Task: estimate the r²SCAN result for Rh2Be3 (space group I4/mmm).
Answer: volume per atom 10.1 Å3/atom

Task: estimate the r²SCAN result for KIr4B4 (space group I4/m).
Answer: volume per atom 12.8 Å3/atom

Task: estimate the r²SCAN result for triclinic Fe2OCl4 (space group P-1).
Answer: volume per atom 25.9 Å3/atom

Q: What does r2SCAN+rVV10 give for trigonal FeYBr (space group P-3m1) (NM calculation)?
A: The volume per atom is 22.9 Å3/atom.

Q: What does rev-vdW-DF2 give for trigonal Li2B2O3F2 (space group P321)?
A: The volume per atom is 11.1 Å3/atom.

Task: estimate the r²SCAN result for orthorhombic WScB4 (space group Pmmm).
Answer: volume per atom 9.1 Å3/atom

Q: What does r2SCAN+rVV10 give for tetragonal HfZnAg2Te4 (space group P-42m)?
A: The volume per atom is 31.4 Å3/atom.

Q: What does r²SCAN give for monoclinic Li5SeS2 (space group C2/m)?
A: The volume per atom is 16.9 Å3/atom.

Q: What does GGA-PBE give for orthorhombic SnPdSc (space group Pnma)?
A: The volume per atom is 20.1 Å3/atom.

Task: estimate the r2SCAN+rVV10 result for orthorhombic barium ruthenium trioxide (BaRuO3) (space group Cmcm).
Answer: volume per atom 13.2 Å3/atom
Experiment gives BaRuO3 (R-3m) a volume of 13.78 Å³/atom (diffraction).

Task: estimate the GGA-PBE result for cubic GaAu2Mg (space group Fm-3m).
Answer: volume per atom 17.7 Å3/atom
Experiment gives GaAu2Mg (P63/mmc) a volume of 17.91 Å³/atom (297 K, diffraction).

Task: estimate the r²SCAN result for orthorhombic boron orthophosphate (BPO4) (space group C2221).
Answer: volume per atom 10.2 Å3/atom
Experimentally, BPO4 (P3121) has a volume of 9.48 Å³/atom (diffraction).

Task: estimate the r²SCAN result for orthorhombic Be2Cu3Li (space group C2221) (NM calculation).
Answer: volume per atom 10.8 Å3/atom

Task: estimate the r²SCAN result for tetragonal Hg2Pd2LiNa3 (space group I-42d).
Answer: volume per atom 19.1 Å3/atom

Task: estimate the r²SCAN result for TlIn2GaTe4 (space group I222).
Answer: volume per atom 32.6 Å3/atom

Task: estimate the r²SCAN result for cubic HeAl2F6 (space group Fd-3m).
Answer: volume per atom 12.4 Å3/atom

Q: What does GGA-PBE give for orthorhombic rubidium cadmium trichloride (RbCdCl3) (space group Pnma)?
A: The volume per atom is 29.1 Å3/atom.
As measured, RbCdCl3 (Pnma) has a volume of 26.90 Å³/atom (diffraction).

Q: What does r²SCAN give for orthorhombic Co3MnP2 (space group Pmn21)?
A: The volume per atom is 11.1 Å3/atom.

Task: estimate the r²SCAN result for Li2ZnSiO4 (space group C2221).
Answer: volume per atom 10.6 Å3/atom

Task: estimate the r2SCAN+U result for β-nickel diarsenate.
Answer: volume per atom 11.6 Å3/atom
As measured, Ni2As2O7 (P1) has a volume of 11.44 Å³/atom (295 K, diffraction).

Task: estimate the r²SCAN result for hexagonal CuSc2Si3 (space group P6/mmm).
Answer: volume per atom 16.5 Å3/atom

Q: What does r2SCAN+rVV10 give for orthorhombic indium(II) sulfide (space group Pnnm)?
A: The volume per atom is 23.7 Å3/atom.
As measured, it has a volume of 23.29 Å³/atom (diffraction).

Q: What does r2SCANh give for trigonal HfLuSbO6 (space group P321)?
A: The volume per atom is 12.5 Å3/atom.

Q: What does HSE give for CsK2Ag3Sb2 (space group R-3m)?
A: The volume per atom is 33.8 Å3/atom.

Task: estimate the r²SCAN result for orthorhombic OsTeSe (space group Pca21).
Answer: volume per atom 20.0 Å3/atom

Task: estimate the r2SCAN+rVV10 result for rhombohedral NbCrF6 (space group R-3).
Answer: volume per atom 12.7 Å3/atom
In the lab, NbCrF6 (I4/mmm) shows a volume of 16.22 Å³/atom (293 K, diffraction).

Q: What does r2SCAN+rVV10 give for monoclinic PdRb4C16Cl6 (space group Pm)?
A: The volume per atom is 18.2 Å3/atom.

Q: What does r²SCAN give for cubic Cd2Na (space group Fd-3m)?
A: The volume per atom is 24.2 Å3/atom.

Q: What does r²SCAN give for hexagonal Rh3GdB2 (space group P6/mmm)?
A: The volume per atom is 13.2 Å3/atom.
Measurements on Rh3GdB2 (P6/mmm) find a volume of 13.11 Å³/atom (diffraction).

Task: estimate the GGA-PBE result for trigonal FeMnSb2 (space group P-3m1).
Answer: volume per atom 18.4 Å3/atom

Task: estimate the GGA-PBE result for mu-Fe7Mo6.
Answer: volume per atom 12.9 Å3/atom

Q: What does r2SCAN+rVV10 give for tetragonal Nb9Se (space group P4/m)?
A: The volume per atom is 17.6 Å3/atom.